In the lab, InLaPd2 (P63/mmc) shows a volume of 21.84 Å³/atom (293 K, diffraction). Within r²SCAN-L, InLaPd₂ (#166) is found to have a V/N of 22.5 A^3/atom.

Within PBEsol, AsPdYb (#189) (under 6 GPa) (remark: doubtful: the pseudopotential, basis or grid may have caused an error) is found to have a V/N of 17.4 A^3/atom.

BeCdMgS₄Zn (#82) was studied in HSE06, where its V/N equals 20.2 A^3/atom.

Within PBEsol, GaIr₂Sc (#225) is found to have a V/N of 14.8 A^3/atom.

Within HSE03, PtNiAl2 (Fm-3m) is found to have a V/N of 13.2 A^3/atom.

Within r2SCAN, CsO2Cl (Cmcm) is found to have a V/N of 23.0 A^3/atom.

H2V2O5 (C2/m) (-1.2% biaxial strain in the (001) plane) was studied in PBEsol, where its V/N equals 8.9 A^3/atom.

Within HSE06, HfTi2PdNi3P4 (Pm) (at 4 GPa) is found to have a V/N of 13.8 A^3/atom.

AuNb (#123) was studied in MACE-MPA-0 (machine-learned potential), where its V/N equals 17.6 A^3/atom.

Ca2CdH6 (I4/mmm) was studied in PBEsol, where its V/N equals 10.9 A^3/atom.

Experiment gives C (R-3m) a volume of 8.74 Å³/atom (diffraction). Within rev-vdW-DF2, rhombohedral graphite (C) (#166) is found to have a V/N of 8.8 A^3/atom.

Within PET-OMat-S (machine-learned potential), Cu₇Ru (#225) is found to have a V/N of 12.2 A^3/atom.

ZrAl3-type InPd₃ (#139) (ε_biax = +1% in the (001) plane) was studied in PBEsol, where its V/N equals 15.7 A^3/atom.

Within r2SCAN, Hg₄Se₂SnTe₃ (#166) is found to have a V/N of 27.1 A^3/atom.

Within HSE06, Al₅NbTi₆ (#65) (ε_biax = +1.6% in the (010) plane) is found to have a V/N of 16.5 A^3/atom.

PbMnWO6 (P312) was studied in MACE-MPA-0 (machine-learned potential), where its V/N equals 14.0 A^3/atom.

AuNi2InSn4 (P-3m1) (+0.5% biaxial strain in the (11-20) plane) was studied in PET-MAD-S 1.6 (machine-learned potential), where its V/N equals 20.8 A^3/atom.

Bi₂SSr₄ (#139) was studied in r²SCAN0, where its V/N equals 37.7 A^3/atom.

Within PET-OMat-S (machine-learned potential), AsGa₆P₅ (#21) (uniaxial [010] strain of -1.6%) is found to have a V/N of 21.2 A^3/atom.

Experimentally, W (Im-3m) has a volume of 15.85 Å³/atom (diffraction). fcc W was studied in GFN1-xTB (tight binding), where its V/N equals 16.9 A^3/atom.

Ag₂PdSe (#63) (ε_biax = -2.25% in the (001) plane) was studied in PET-OMAD-S (machine-learned potential), where its V/N equals 17.4 A^3/atom.

As₆In₇N (#160) was studied in PBEsol, where its V/N equals 26.3 A^3/atom.

Fe₆Ge₄Si₂Ti (#191) was studied in PET-OMat-S (machine-learned potential), where its V/N equals 12.8 A^3/atom.

Cu₂Gd₂S₅ (#84) was studied in HSEsol, where its V/N equals 20.0 A^3/atom.